MGGAC predicts that CuIrSc2 (space group Fm-3m) (+2.4% isotropic strain within the (110) plane) has a calculated energy gap of 0.00 eV. DFT-PBEsol gives V2ZrO4 (space group Imma) a net magnetic moment μ of 0.00 μ_B/atom. optB88-vdW predicts that Rb2H2SSe (space group Pm) has a reciprocal of the direction-averaged inverse hole effective mass of 0.889 m_0. As measured, GaP (F-43m) has a volume of 20.24 Å³/atom (diffraction). r2SCAN+D4 gives 2H-GaP an average volume per atom of 20.0 Å3/atom. PET-MAD-S 1.6 (machine-learned potential) predicts that MgHgZnSe3 (space group P3m1) has a ΔEf of -0.84 eV atom⁻¹. HISS predicts that YCsSTe (space group R3m) (remark: without LO-TO splitting) has a top zone-centre optical mode of 241 cm⁻¹. MS-B86bl predicts that W2Ni6MgZn3 (space group I4mm) has a ΔEf of -0.14 eV atom⁻¹. DFT (r2SCAN) gives TaFeF6 (space group Fm-3m) (-2% [001] uniaxial strain) (remark: doubtful: the run may have ended in a false, metastable or unconverged electronic or spin state; without LO-TO splitting) a top zone-centre optical mode of 601 cm⁻¹. AM05 gives Au2Rb2Cs2AsP (space group Pm) (remark: doubtful: it includes the strain energy of another functional's geometry) an energy of mixing ΔE_mix (reference states: CsRbAuP and CsRbAuAs, both in space group Ama2) of -0.272 meV/atom. PET-OMat-S (machine-learned potential) predicts that Pt6Ti2HfSr3 (space group Cmmm) has a ΔEf of -0.82 eV atom⁻¹. As measured, ZnSe (F-43m) has a volume of 22.55 Å³/atom (diffraction). DFT-PBEsol predicts that ZnSe (space group P3m1) has an average volume per atom of 22.4 Å3/atom. When unstrained ZnS (cubic, F-43m) is measured, the electronic permittivity is 5.13. When unstrained ZnS (zincblende, F-43m) is measured, the refractive index is 2.3. DFT (r2SCAN) gives 15R-ZnS (space group R3m) (under uniaxial strain of +3.6% in the [11-20] direction, other dimensions fixed) a softest optical mode frequency at q = 0 (negative if unstable) of 49.43 cm⁻¹, an average electronic part of the relative permittivity of 5.395 and an orientationally averaged refractive index in the long-wavelength limit of 2.323.